Simulation summary

Crystal  Symmetry  Case  Method  Remark  Result  expt.
RbAgO  I4/mmm  -  PBE+D4  -  average volume per atom 25 Å³ per atom  volume 23.74 Å³/atom (diffraction)
SiO₂  P6₄22  -  PBEsol  -  average volume per atom 14 Å³ per atom  volume 13.23 Å³/atom (diffraction)
LaYAl2O6  P-3m1  -  PBE  -  average electron effective mass 0.40 mₑ  -
HfTiMoN₃  P3m1  -1.5% biaxial strain in the (11-20) plane  PET-OMat-S (machine-learned potential)  -  total energy per atom referenced to zero strain 4.645 meV/atom; average in-plane normal stress (+ tensile, − compressive) -4.821 GPa  -
Ba2HfSnSe6  P4/mmm  at 2.5 GPa  PBEsol  -  N(E) within ~0.2 eV of EF 0.330 states/eV per atom  -
Fe2Co3Ni  P3m1  +1.5% biaxial strain in the (11-20) plane  PBE  -  net spin moment 1.8 μ_B/atom  -
Au  Fm-3m  -  vdW-DF-cx  -  average volume per atom 17 Å³ per atom  volume 16.88 Å³/atom (293 K, diffraction)
A15 Nb3Al  Pm-3n  -2% biaxial strain in the (001) plane  RPBE  -  N(E) within ~0.2 eV of EF 1.251 states/eV per atom  -
SiGe₅P₈  Pm  -  PBE  doubtful: it includes the strain energy of another functional's geometry  formation energy per atom 0.2 eV per atom  -
AlNbO4  P-4m2  at 20 GPa  LDA  doubtful  mh* (harmonic average over directions) 1.104 mₑ  -
Al₂AsN  Cm  -1% biaxial strain in the (010) plane  SevenNet-l3i5 (machine-learned potential)  -  average volume per atom 16 Å³ per atom  -
W₂ReMoO₈  -  nanosheet, -0.75% biaxial strain in its plane  PBEsol  -  N(E) within ~0.2 eV of EF 0.383 states/eV per atom; total energy per atom referenced to zero strain 2.708 meV/atom; mean in-plane stress (σxx + σyy)/2 (negative in compression) -2.353 N/m  -
Sn₅Si₃  P3m1  +0.75% biaxial strain in the (0001) plane  PW91  -  N(E) within ~0.2 eV of EF 0.120 states/eV per atom; total energy per atom referenced to zero strain 0.745 meV/atom; average in-plane normal stress (+ tensile, − compressive) 0.632 GPa  -
HfTiFe₂H₂  Amm2  +1.6% biaxial strain in the (001) plane  PBE  -  average volume per atom 11 Å³ per atom  -
Co₄NiSi₁₀  I4/m  -  PBE  -  N(E) within ~0.4 eV of EF 0.293 states/eV per atom  -
spinel GeFe₂O₄  -  +2.4% biaxial strain in the (110) plane  PBEsol  -  N(E) within ~0.4 eV of EF 0.466 states/eV per atom; spin polarization P close to the Fermi level -98.72 %; largest atomic spin magnetic moment 3.594 Bohr magnetons; average in-plane normal stress (+ tensile, − compressive) 5.582 GPa  GeFe2O4 (Fd-3m): ordered moment 3 μB (for Fe, give or take 0.1, in a non-coplanar order with six propagation vectors, by neutron diffraction, on a single crystal)
BaTiO₃  Pm  +1.5% biaxial strain in the (001) plane, other dimensions held  CHGNet 0.3.0 (machine-learned potential)  -  total energy per atom referenced to zero strain 5.316 meV/atom; average in-plane normal stress (+ tensile, − compressive) 3.040 GPa  -
W₅SnSi₉  Fmm2  -  PET-OMat-S (machine-learned potential)  -  bulk modulus K 203 GPa  -
RuAl₂  I4/mmm  -  PBEsol  -  average volume per atom 14 Å³ per atom  -
Mg₅Zn₃S₄Se₄  Cm  -  r2SCAN  -  mass density 3.426 g cm⁻³; mean nearest-neighbour (NN) spacing 2.439 Å; unit-cell edge length a 26.43 Å; b-axis length 4.021 Å; c-axis length 6.974 Å; conventional unit cell angle β 95.11 deg  -
orthorhombic LaYO₃  Pnma  started as Pnma  LDA  doubtful: it includes the strain energy of another functional's geometry  formation energy per atom -3.8 eV per atom  -
HfRu₂IrO₈  Pmmm  -  PBE  -  average volume per atom 11 Å³ per atom  -
CsLiH2O2  Pm  -  PBEsol  -  average electron effective mass 0.51 mₑ  -
KBa2V2O7  I4mm  -  PBE+U  -  unit-cell edge length a 3.953 Å; c-axis length 21.67 Å  -
SrFe₂Nb₂O₉  Aea2  -  PBE+U  -  unit-cell edge length a 5.559 Å; b-axis length 26.21 Å; c-axis length 5.566 Å  -
LiCu₃  I4/mmm  -  LDA  doubtful: it includes the strain energy of another functional's geometry  formation energy per atom 0.0 eV per atom  -
PtLiSi  F4̄3m  +3% biaxial strain in the (001) plane  PBEsol  -  min. optical phonon freq. at Γ (imag. as negative) 247.6 1/cm  -
Cd6Se3TeS2  P2  -  Stillinger-Weber (force field)  -  average volume per atom 27 Å³ per atom  -
PtNi₃Si₄  Pm  -0.5% biaxial strain in the (001) plane  PBEsol  -  N(E) within ~0.2 eV of EF 0.272 states/eV per atom; total energy per atom referenced to zero strain 0.698 meV/atom; average in-plane normal stress (+ tensile, − compressive) -1.574 GPa  -
KMoO4  I41/a  -  PBE  -  average volume per atom 17 Å³ per atom  -
CdHgPCl  Pmm2  +2.4% biaxial strain in the (010) plane  PBEsol+D3  -  average electron effective mass 0.18 mₑ  -
Zr₃WMo₂N₆  P3m1  at 15 GPa  r2SCAN  -  unit-cell edge length a 2.943 Å; c-axis length 17.09 Å; mass density 9.502 g cm⁻³; mean nearest-neighbour (NN) spacing 2.199 Å; minimum first-shell distance around Mo 2.163 Å; largest Mo–ligand distance in the first coordination shell 2.204 Å  -